We ran rigid-ion Morse (force field) on ordered Mg0.5Zn0.5O (P4/mmm) (-4.5% [100] uniaxial strain) and found that its energy relative to the unstrained cell is 17.77 meV/atom and its uniaxial stress, positive in tension is -14.03 GPa.

We ran PBEsol+SOC on MgCuPBr (P4/mmm) and found that its calculated band gap is 0.00 eV.

We ran B3PW91 on PbCdS2 (Cm) and found that its calculated smallest direct gap is 2.194 eV.

When SnSi2O6 (C2) is calculated with GGA-PBE, the mean electron mass is 0.60 electron masses.

We ran r²SCAN on normal spinel Mg2SnO4 (Fd-3m) and found that its lowest optical phonon at the zone centre (negative if imaginary) is 156.5 cm⁻¹.

We ran PBE+U on Cr3V2O8 (P21) and found that its net moment is 0.92 μB per atom.

We ran r²SCAN+rVV10 on ordered Ta1.6Nb0.4B (C2/m) and found that its calculated band gap is 0.00 eV.

When V2WMoS8 (P-6m2) is calculated with RPBE, the density of states within about 0.4 eV of the Fermi level is 0.266 states/eV per atom, the spin polarisation near the Fermi level is -21.49 % and the largest spin moment on one atom is 0.722 μB.

When NaAlSi (P4/nmm) ((110) biaxial strain, ε = +0.5%) is calculated with PET-OMat-S (machine-learned potential) (remark: without LO-TO splitting), the top optical phonon is 373 cm⁻¹.

We ran PET-OMat-S (machine-learned potential) on AuAgHg6 (R-3m) (remark: doubtful: it relaxed to a cell whose proportions differ from the given one's by over 8%) and found that its energy of formation is 0.09 eV per atom.

We ran PET-OMat-S+D3(BJ) (machine-learned potential) on K2AgVTe4 (Fddd) and found that its energy of formation is -0.52 eV per atom.

When a two-dimensional structure of PbSnO2 (biaxial strain ε_∥ = +2%) is calculated with GGA-PBE, the energy relative to the unstrained cell is 4.868 meV/atom and the mean in-plane stress, positive in tension is 1.108 N/m.

In the lab, MnSb (P63/mmc) shows a formation enthalpy of -50 kJ/mol (298 K, thermochemical tables). We ran GGA-PBE on NiAs-type MnSb (ferromagnetic order) and found that its energy of formation is -0.02 eV per atom.

We ran GGA-PBEsol on AgCrSe2 (R3m) (ferromagnetic order) and found that its energy of formation is -0.30 eV per atom.

When Sn2AsI (Pmc21) (-2.4% [001] uniaxial strain) is calculated with rev-vdW-DF2, the lattice constant a is 4.233 Å, the lattice constant b is 4.989 Å, the lattice constant c is 11.84 Å, the density is 5.836 g/cm³, the mean distance to the nearest neighbour is 2.824 Å and the shortest distance from As to its first shell of neighbours is 2.651 Å.

We ran rev-vdW-DF2 on WC (R3m) and found that its density of states within about 0.2 eV of the Fermi level is 0.425 states/eV per atom and its mean Fermi velocity is 4.461 10⁵ m/s.